Q: What does optB88-vdW give for CaCu5-type Cu$_5$Y ((0001) in-plane biaxial strain of -0.5%)?
A: The energy relative to the unstrained cell is 0.534 meV/atom and the mean in-plane stress, positive in tension is -0.956 GPa.

Task: estimate the PET-OMAD-S (machine-learned potential) result for PdAgCu2 in P4/mmm.
Answer: elastic constant C44 83.16 GPa, Poisson's ratio (Hill average) 0.353, longitudinal speed of sound in a polycrystal 4.514 km/s, transverse speed of sound in a polycrystal 2.150 km/s and elastic Debye temperature 302.5 K

Q: What does r2SCAN give for distrontium silicide in Pnma, #62?
A: The calculated smallest direct gap is 0.582 eV.

Task: estimate the PW91 result for In2Ga3PSb4 in R3m.
Answer: density of states within about 0.2 eV of the Fermi level 0.084 states/eV per atom

Task: estimate the rVV10 result for PtCr$_3$ in P6$_3$/mmc, #194.
Answer: formation energy 0.03 eV/atom

Q: What does PBE give for SnHfCa$_2$O$_6$ in P4/mmm, #123 (remark: doubtful)?
A: The hole mass (harmonic mean over directions) is 1.408 m_e.

Task: estimate the HSEsol result for HfWTi2O8 in Cmmm (-3% uniaxial strain along [100]).
Answer: largest spin moment on one atom 0.553 μB

Q: What does GW (G0W0@PBE) give for TiSnPb$_2$O$_6$ in P4mm, #99?
A: The calculated band gap is 3.29 eV.

Task: estimate the PBEsol result for Ni$_2$FeMoP$_2$ in Amm2, #38 ((001) biaxial strain, ε$_∥$ = +2%, ε$_⊥$ = 0).
Answer: mean distance to the nearest neighbour 2.261 Å, shortest distance from Fe to its first shell of neighbours 2.274 Å and longest distance from Fe to its first shell of neighbours 2.764 Å

Q: What does PET-OMat-S (machine-learned potential) give for Rb2AgMnF6 in Fm-3m (-1.6% uniaxial strain along [111])?
A: The volume is 16.7 Å³/atom.

Task: estimate the rev-vdW-DF2 result for SiC in P63/mmc (at 2 GPa).
Answer: change in volume -5.427 %

When unstrained Cd0.5Zn0.5Se (alloy, F-43m) is measured, the band gap is 2.1 eV (experimental value quoted from Adachi's 2009 compilation).
Task: estimate the PBE result for ordered Cd$_{0.5}$Zn$_{0.5}$Se in P3m1, #156 ((0001) biaxial strain, ε$_∥$ = +1%, ε$_⊥$ = 0).
Answer: calculated band gap 0.62 eV